DFT results

Q: What does PET-OMat-S (machine-learned potential) give for Co3NiSi8 (I4/mmm) (-1% biaxial strain in the (001) plane)?
A: The volume per atom is 13 Å³/atom.

Q: What does PET-OMat-S (machine-learned potential) give for ZrSiC2 (P3m1) (-0.8% biaxial strain in the (0001) plane)?
A: The volume per atom is 13 Å³/atom.

Task: estimate the PET-OMat-S (machine-learned potential) result for Sr2TiNbO6 (strontium titanium niobium oxide) (P4/mmm) (-3% biaxial strain in the (001) plane).
Answer: volume per atom 12 Å³/atom

Task: estimate the PBE result for RuNi (P4/mmm).
Answer: volume per atom 12 Å³/atom

Q: What does MACE-MPA-0 (machine-learned potential) give for CuZn4 (C2/m) (+1% uniaxial strain along [100])?
A: The volume per atom is 14 Å³/atom.

Task: estimate the Vashishta (force field) result for 4H-silicon carbide (-3% biaxial strain in the (0001) plane).
Answer: volume per atom 10 Å³/atom
As measured, unstrained SiC (51-layer polytype, R3m) has a volume of 10.34 Å³/atom (diffraction).

Task: estimate the GFN1-xTB (tight binding) result for W3HfS4Se4 (P-6m2).
Answer: volume per atom 19 Å³/atom

Q: What does SevenNet-0 (machine-learned potential) give for TiMo2Si2C5 (R3m) (+3% uniaxial strain along [1-100])?
A: The volume per atom is 12 Å³/atom.

Task: estimate the PET-OMat-S (machine-learned potential) result for Ti2NbVSi4 (Pmm2).
Answer: volume per atom 15 Å³/atom

Task: estimate the PBEsol result for Ti4C3N (Pm-3m) (+0.8% biaxial strain in the (001) plane).
Answer: volume per atom 10 Å³/atom

Q: What does GFN1-xTB (tight binding) give for Sn2Ge5Si (Ama2)?
A: The volume per atom is 26 Å³/atom.

Task: estimate the PBE+U result for RbMnAsO4 (Pnma).
Answer: volume per atom 20 Å³/atom

Q: What does AM05 give for Na2GeO3 (Cmc21) (at 15 GPa)?
A: The volume per atom is 12 Å³/atom.
As measured, Na2GeO3 (Cmc21) at ambient pressure has a volume of 13.83 Å³/atom (diffraction).

Task: estimate the PBE+U result for TiZr2SiO8 (Cmm2).
Answer: volume per atom 11 Å³/atom

Q: What does r2SCAN give for WNiAl2 (Fm-3m)?
A: The volume per atom is 14 Å³/atom.

Task: estimate the CHGNet 0.3.0 (machine-learned potential) result for MgZrTiO5 (magnesium zirconium titanium oxide) (Amm2).
Answer: volume per atom 13 Å³/atom

Task: estimate the PBE+D3(BJ) result for Bi2SbTe3 (P3m1) (-2% biaxial strain in the (0001) plane).
Answer: volume per atom 32 Å³/atom

Task: estimate the SevenNet-0 (machine-learned potential) result for Mg2SrSn2S5 (I4/mmm).
Answer: volume per atom 23 Å³/atom

Task: estimate the PBEsol result for NiLiSe2S2 (P2/m).
Answer: volume per atom 17 Å³/atom

Q: What does Stillinger-Weber (force field) give for ordered Cd0.75Hg0.25S0.5Se0.5 (P3m1)?
A: The volume per atom is 26 Å³/atom.

Q: What does PBE+D3(BJ) give for InGaAl2Se6 (P-3m1) (+1.5% biaxial strain in the (10-10) plane)?
A: The volume per atom is 24 Å³/atom.

Q: What does Stillinger-Weber (force field) give for ordered CdS0.25Se0.5Te0.25 (P3m1) (-1% biaxial strain in the (0001) plane)?
A: The volume per atom is 28 Å³/atom.

Q: What does PET-OMat-S (machine-learned potential) give for zinc tin arsenide (ZnSnAs2) (P3m1)?
A: The volume per atom is 26 Å³/atom.
In experiments on ZnSnAs2 (I-42d), the volume is 25.04 Å³/atom (diffraction).

Q: What does MACE-MPA-0 (machine-learned potential) give for PbMoS4 (lead molybdenum sulfide) (Cmmm)?
A: The volume per atom is 25 Å³/atom.

Task: estimate the PBE result for Hf2Ti2AlN3 (hafnium titanium aluminum nitride) (P63/mmc) (+2% biaxial strain in the (0001) plane).
Answer: volume per atom 13 Å³/atom

Q: What does PBEsol+U give for chalcopyrite zinc silicon arsenide?
A: The volume per atom is 21 Å³/atom.

Q: What does PBE give for Li2BiSbS4 (Pmma) (at 0.5 GPa)?
A: The volume per atom is 21 Å³/atom.

Task: estimate the PBE result for BaSnS3 (barium tin sulfide) (P63/mmc).
Answer: volume per atom 27 Å³/atom

Q: What does PBE give for FeNi5 (P-3m1)?
A: The volume per atom is 11 Å³/atom.

Task: estimate the PET-OMat-S (machine-learned potential) result for MnNiP (manganese nickel phosphide) (Pnma).
Answer: volume per atom 11 Å³/atom

Task: estimate the r2SCAN result for GeSi5N8 (Pm) (+2% uniaxial strain along [010]).
Answer: volume per atom 11 Å³/atom

Q: What does LDA give for MgCuPI (R3m)?
A: The volume per atom is 22 Å³/atom.